Computed values

crystal	symmetry	functional	calculated band gap Eg [eV]	lab value
HfSnO3	Amm2	HSE06	2.89	-
Hf5ZrN6	C2/m	r²SCAN	0.00	-
Y4PtSe3	Cmcm	HSE06	0.00	-
Sr2Sn3O8	P63mc	r2SCANh	3.48	-
Lu2Se2S	R-3m	HSE06	2.24	-
ZnBeGe2N4	Pc	HSE06	3.94	-
LiBaLuS3	C2/m	HSE06	2.65	-
fergusonite yttrium orthoniobate	C2/c	HSE06	5.23	band gap = 4.55 eV (monoclinic fergusonite, powder, UV-vis diffuse reflectance)
barium trisulfide (BaS3)	P-421m	an optimally tuned hybrid with spin-orbit coupling	2.94	BaS3 (P-421m): band gap = 2.51 eV (nanostructure, diffuse reflectance)
MnIn8Si7O28	Cm	B3LYP	3.00	-
scheelite-type KTcO4	I41/a	r2SCAN+rVV10	3.67	-
Ac2OsO6	P21/c	HSE06	1.42	-